When InSe (R3m) is measured, the formation enthalpy is -118 kJ/mol, or -0.611 eV per atom (at 298 K). At the PBE+D3(BJ) level, monoclinic InSe shows a ΔEf of -0.49 eV per atom.